Within MACE-MPA-0 (machine-learned potential), tetragonal AlBAs2 in P-4m2, No. 115 (+0.5% uniaxial strain along [100]) is found to have a volume per atom of 18.6 Å³/atom. Within DFT (PBE), NaCl-type scandium monoselenide (+0.75% uniaxial strain along [110]) is found to have a volume per atom of 20.6 Å³/atom. As measured, unstrained ScSe (Fm-3m) has a volume of 20.09 Å³/atom (diffraction).